Computed values

Formula	Symmetry	Case	measured	Functional	Remark	Formation energy from the elements [eV/atom]
YBr	P-3m1, trigonal	sheet, number of layers: 1	-	r²SCAN+SOC	doubtful: it includes the strain energy of another functional's geometry	-1.43
GaAlNP	Pmn2_1, orthorhombic	-	-	PET-OMat-S (machine-learned potential)	-	-0.46
Hf2Zr2CN3	R3m, rhombohedral	-	-	PET-OMat-S (machine-learned potential)	-	-1.63
Ca3SiO	Imma, orthorhombic	-	-	PBE+D3(BJ)	doubtful: it includes the strain energy of another functional's geometry	-1.56
In2Ga	I4/mmm	-	-	r²SCAN+D3(BJ)	doubtful: it includes the strain energy of another functional's geometry	0.06
CsPbI3	P4/mbm, tetragonal	-	CsPbI3 (Pnma): formation enthalpy = -538.9 kJ/mol (solution calorimetry in DMSO)	revPBE+D3(BJ)	-	-1.50
Co2Ta5NbS12	P321	-	-	PBE	doubtful: it includes the strain energy of another functional's geometry	-1.00
WMoTe4	Pmn2_1, orthorhombic	-	-	PBE+D3(BJ)	-	-0.18
Hg3ZnSeSTe2	Cm	-	-	LDA	-	-0.24
BiSbTe3	P2/m, monoclinic	sheet, number of layers: 1	-	PBE+D3(BJ)	-	-0.08
Sr2Br3I	P-6m2, hexagonal	-	-	r2SCAN	-	-2.22
Zn4S3Te	Amm2	-	-	MACE-MPA-0 (machine-learned potential)	-	-0.67